Computed values

At the PBEsol level, Pd$_2$PtCo$_3$O$_6$ [C2/m] shows a cell volume per atom of 10.1 Å3/atom. According to PBEsol, ScInGeSiO$_7$ [P1] has a formation energy per atom of -2.49 eV per atom. Experiment gives CsCl (Pm-3m) a shear modulus of 10.14 GPa (CsCl type, 286 K, Hill average from single-crystal constants, ultrasonic pulse), a Young's modulus of 25 GPa (cubic, polycrystal, 293 K), a C11 of 36.4 GPa (cesium chloride), a C12 of 9.2 GPa (CsCl structure, single crystal, 298 K, adiabatic, ultrasonic) and a C44 of 8.08 GPa (single crystal, 300 K). According to PBEsol, α-cesium chloride [Pm$\bar{3}$m] has a Hill shear modulus of 10.85 GPa, a Hill-averaged Young's modulus of 27.25 GPa, an elastic constant C$_{11}$ of 37.63 GPa, an elastic constant C$_{12}$ of 9.04 GPa and an elastic constant C$_{44}$ of 9.02 GPa. According to HSE06@PBE, YIn$_2$N$_3$ [Immm] (under biaxial strain of +1.6% in the (001) plane) has a theoretical direct gap E$_g$,dir of 1.278 eV. At the PBEsol level, Zr3W2Si3 [P63/mcm] (+3.6% shear strain between [11-20] and [1-100]) shows a mean NN distance of 2.652 Å, a distance from silicon to the closest atom in its first coordination shell of 2.650 Å and a distance from Si to its farthest first-shell neighbor of 3.075 Å. At the r2SCAN level, WMn$_2$Al [Fm$\bar{3}$m] shows an average DOS within approximately ±0.2 eV of the Fermi level of 0.838 states/eV per atom, a Fermi-surface average of v$_F$ of 2.440 10⁵ m/s, an electron spin polarization in an energy window around E$_F$ of -2.85 % and a maximum local spin moment of 2.789 μ_B. At the rev-vdW-DF2 level, AlB$_2$N$_3$ [Amm2] (3 GPa) shows a distance from Al to its farthest first-shell neighbor of 1.806 Å and a relative volume change of -6.286 %. In experiments on InP (F-43m), the band gap is 1.42 eV (zincblende). According to PBEsol, zinc-blende InP [F-43m] has a theoretical band gap of 0.56 eV. At the r2SCAN level, Ni8GeSi7 [Pm] (+3.6% uniaxial strain along [001]) shows a cell volume per atom of 12.2 Å3/atom. At the PBE level, PdPtCo$_2$O$_4$ [C2/m] (uniaxially strained by +3% along [001], zero transverse strain) shows a mean NN distance of 1.946 Å, a distance from platinum to the closest atom in its first coordination shell of 2.011 Å and a distance from Pt to its farthest first-shell neighbor of 2.011 Å. At the LDA level, YSn$_2$Pb [P4/mmm] shows a bulk modulus of 66 GPa. Measurements on BaCl2 (Pnma) find a volume of 29.24 Å³/atom (diffraction). According to PBEsol, barium chloride (BaCl$_2$) [Pnma] has a cell volume per atom of 28.2 Å3/atom. In the lab, NaNbO3 (orthorhombic, Pbcm) shows a density of 4.55 g/cm³. At the PBEsol level, NaNbO3 [Amm2] shows a ρ of 4.407 g/cc, a mean NN distance of 2.016 Å, a cell parameter a of 3.911 Å, a lattice parameter b of 5.595 Å, a c-axis length of 5.644 Å and an average nearest-neighbor distance at the 12-coordinate Na site of 2.806 Å. According to MACE-MPA-0 (machine-learned potential), CaLaAlO$_4$ [I4mm] (under biaxial strain of +1% in the (110) plane) has a cell volume per atom of 12.5 Å3/atom. At the bond-order (force field) level, CdZnTe2 [R3m] (-2.4% biaxial strain in the (0001) plane) shows a cell volume per atom of 29.8 Å3/atom. According to PBE, ZrMoN2 [R-3m] (remark: doubtful: it includes the strain energy of another functional's geometry) has a formation energy per atom of -0.98 eV per atom. At the PBE level, Al$_6$N$_5$P [Cm] (under biaxial strain of -2% in the (001) plane) shows a cell volume per atom of 11.7 Å3/atom. At the PET-OMAD-S (machine-learned potential) level, Pt$_3$Zn$_3$Sn$_2$ [R3m] shows a formation energy per atom of -0.20 eV per atom. When NiSi (orthorhombic, Pnma) is measured, the density is 5.92 g/cm³ (theoretical density). At the PBEsol level, epsilon-FeSi-type nickel monosilicide shows a cell parameter a of 4.469 Å, a ρ of 6.459 g/cc, a mean NN distance of 2.342 Å, a distance from nickel to the closest atom in its first coordination shell of 2.342 Å and a distance from Ni to its farthest first-shell neighbor of 2.421 Å. Experiment gives Sb (R-3m) a highest zone-centre phonon of 150.8 cm⁻¹ (single crystal, 290 K, femtosecond pump-probe reflectivity). According to WC, A7 antimony (remark: without LO-TO splitting) has an ω$_{max}$(Γ) of 136 cm⁻¹. According to PBE, ordered Mg$_{0.5}$Zn$_{0.5}$Te [P3m1] (remark: without LO-TO splitting) has an ω$_{max}$(Γ) of 251 cm⁻¹. According to PBEsol, YScInN$_3$ [P3m1] (under biaxial strain of -1.6% in the (10$\bar{1}$0) plane) has a strain energy per atom of 8.188 meV per atom and an avg. in-plane stress (+ = tension) of -6.486 GPa. According to PBE, Ta$_5$Nb [P2/m] has a theoretical band gap of 0.00 eV. As measured, unstrained ZnSnO3 (R3c) has a band gap of 3.4 eV. According to PBE0@PBE, ZnSnO3 [R3c] (-2.4% biaxial strain in the (0001) plane) has a theoretical direct gap E$_g$,dir of 3.632 eV.